crystal & symmetry & case & experiment & method & remark & result \\
\hline
AcPo & Pm-3m & - & - & DFT-PBE & - & formation energy from the elements -1.13 eV atom⁻¹ \\
Ba2CoTaSe6 & C2/m & - & - & r2SCAN+rVV10 & - & ρ_calc 6.53 g/cm³; energy relative to competing phases 17 meV atom⁻¹; cohesive energy Ec 4.76 eV atom⁻¹ \\
NaYCdO3 & C2/m & - & - & r2SCAN+rVV10 & - & net magnetization 0.00 μB per atom \\
trirutile NiTa2O6 & - & - & ordered moment 1.93 μB (for Ni, at 2 K, by neutron diffraction, on a powder) & DFT (r2SCAN) & - & highest magnetic moment on any atom 1.66 Bohr magnetons; magnetisation μ0M 0.00 T; min(E_non-FM) − EFM -7 meV per magnetic atom \\
LiRh6SiP3 & P-6m2 & - & - & DFT (r2SCAN) & - & net magnetization 0.00 μB per atom \\
NaInSnS4 & P2/m & - & NaInSnS4 (hexagonal): density 3.102 g/cm³ (X-ray density) & DFT-PBE & - & ρ_calc 3.71 g/cm³; energy relative to competing phases -16 meV atom⁻¹; cohesive energy Ec 3.37 eV atom⁻¹ \\
Fe3Rh & Fm-3m & transition: Curie & - & PBE force theorem, Monte Carlo & - & force-theorem Curie point 1393 K \\
Ba4SbCl5 & Immm & - & - & G₀W₀@HSE06 & - & minimum direct G0W0 band gap (HSE06 starting point) 2.84 eV; G0W0 offset of the lowest direct gap above the band gap (HSE06 starting point) 0.02 eV \\
ZrTi3Ni12 & R-3m & - & - & DFT (r2SCAN) & - & net magnetization 0.00 μB per atom \\
NaLiSiN2 & Ima2 & - & - & hybrid DFT (HSE06) & - & net magnetization 0.00 μB per atom \\
CaMgSi2As4 & I-4 & - & - & DFT (r2SCAN) & - & volume per atom 24.0 Å^3/atom \\
AgScSeS & R3m & - & - & G0W0 with the Wannier-Mott model (from r2SCAN) & estimated for the indirect exciton, with the direct one at 3.01 eV, and with the binding by the Wannier-Mott model & theoretical optical gap E_opt from G_0W_0 plus the Bethe-Salpeter equation 2.27 eV \\
K3Mn2Pd2F12 & P1 & - & - & r2SCAN+U & the magnetic order is undecided & highest magnetic moment on any atom 4.00 Bohr magnetons; magnetisation μ0M 0.36 T; absolute value of the spin polarization at EF 100 %; min(E_non-FM) − EFM 0.1 meV per magnetic atom \\
BaFe2O4 & P31m & - & - & r2SCAN+U & - & formation energy from the elements -2.16 eV atom⁻¹ \\
Ba2NH & R-3m & - & - & r2SCANh & - & formation energy from the elements -0.66 eV atom⁻¹ \\
Ag2BaSnS4 & I222 & - & - & r2SCAN+rVV10 & - & net magnetization 0.00 μB per atom \\